| compound | symmetry | system | measured | functional | remark | mean atomic volume [Å³ per atom] |
|---|---|---|---|---|---|---|
| FeIr3 | P4/mmm | +0.75% biaxial strain in the (001) plane | - | BEEF-vdW | - | 14.2 |
| Sr2InO4 | I4/mmm | - | - | SevenNet-0 (machine-learned potential) | - | 16.1 |
| NbNiSi | P4/nmm | - | - | hybrid DFT (HSE06) | - | 13.4 |
| Pb$_{3}$SnTe$_{4}$ | Cmmm | - | - | DFT (r2SCAN) | - | 34.3 |
| AlN | F-43m | -0.75% uniaxial strain along [111] | unstrained AlN (P63mc): volume = 10.43 Å³/atom (diffraction) | PET-OMat-S (machine-learned potential) | - | 10.6 |
| MgGa$_{4}$O$_{7}$ | C2/c | - | - | DFT (r2SCAN) | - | 12.3 |
| TiAlAg$_{2}$ | Cmcm | - | - | EAM (force field) | doubtful: it relaxed to a cell whose proportions differ from the given one's by over 8% | 17.4 |
| MgZn$_{2}$S$_{3}$ | P31m | - | - | OFR2 | - | 20.3 |
| Be4SO3 | Amm2 | - | - | MACE-MPA-0 (machine-learned potential) | - | 8.9 |
| IrCo4 | R-3m | - | - | DFT (PBEsol) | - | 11.4 |
| Ti$_{2}$NbCu | Fm$\bar{3}$m | - | - | hybrid DFT (HSE06) | - | 15.5 |
| MoNbAl$_{2}$ | P4/mmm | - | - | DFT (r2SCAN) | - | 15.9 |
| Be$_{3}$Hg$_{3}$S$_{4}$Se$_{2}$ | P3m1 | - | - | DFT (PBEsol) | - | 20.1 |
| LaPtPdAu | Pmmm | - | - | DFT (LDA) | - | 18.5 |
| L11 PtCu | - | under an applied pressure of 9 GPa | - | hybrid DFT (HSE06) | - | 13.2 |
| TiSn2S6 | C2/m | - | - | DFT (LDA) | - | 20.3 |